DFT results

Fe3Zn5 (Cmmm); the RPA on formation and cohesion (on r²SCAN's orbitals); cohesive energy by the RPA: 2.28 eV per atom; formation energy by the RPA: -0.009 eV per atom
CaIn (Pm-3m, no. 221); the RPA on formation and cohesion (on r²SCAN's orbitals); cohesive energy by the RPA: 2.45 eV per atom
Ag₂CdGeO₄ (I-4, no. 82); the RPA on formation and cohesion (on r²SCAN's orbitals); cohesive energy by the RPA: 3.55 eV per atom; formation energy by the RPA: -1.03 eV per atom
TaN (P-62m); the RPA on formation and cohesion (on r²SCAN's orbitals); cohesive energy by the RPA: 7.67 eV per atom; formation energy by the RPA: -1.253 eV per atom; vs observed: cohesive energy = 7.8 eV per atom (hexagonal, atomization enthalpy at 298 K, thermochemical cycle); TaN (phase not stated): formation enthalpy = -1.26 eV/atom (298 K)
Y₂Ir₆B (Fm-3m, no. 225); the RPA on formation and cohesion (on r²SCAN's orbitals); cohesive energy by the RPA: 7.10 eV per atom; formation energy by the RPA: -0.697 eV per atom
RaGe (Cmcm, no. 63); the RPA on formation and cohesion (on r²SCAN's orbitals); cohesive energy by the RPA: 3.12 eV per atom; formation energy by the RPA: -0.497 eV per atom
Hf₃GeN (Cmcm, no. 63); the RPA on formation and cohesion (on r²SCAN's orbitals); cohesive energy by the RPA: 6.65 eV per atom; formation energy by the RPA: -1.119 eV per atom
alpha-molybdenum disilicide (I4/mmm, no. 139); the RPA on formation and cohesion (on r²SCAN's orbitals); cohesive energy by the RPA: 5.53 eV per atom; formation energy by the RPA: -0.44 eV per atom; vs observed: formation enthalpy = -31.48 kcal/mol, or -0.455 eV/atom (298 K)
tetragonal barium tungstate; the RPA on formation and cohesion (on r²SCAN's orbitals); cohesive energy by the RPA: 6.15 eV per atom; formation energy by the RPA: -2.81 eV per atom; vs observed: formation enthalpy = -407 kcal/mol (298 K)
Cu₄TiS₄ (I-42m, no. 121); the RPA on formation and cohesion (on r²SCAN's orbitals); cohesive energy by the RPA: 3.88 eV per atom
cubic Laves phase YIr₂; the RPA on formation and cohesion (on r²SCAN's orbitals); cohesive energy by the RPA: 7.06 eV per atom; formation energy by the RPA: -0.803 eV per atom; vs observed: formation enthalpy = -178.2 kJ/mol (powder, direct synthesis calorimetry at 1473 K)
gamma′-Ni₃Ga; the RPA on formation and cohesion (on r²SCAN's orbitals); cohesive energy by the RPA: 4.20 eV per atom; formation energy by the RPA: -0.323 eV per atom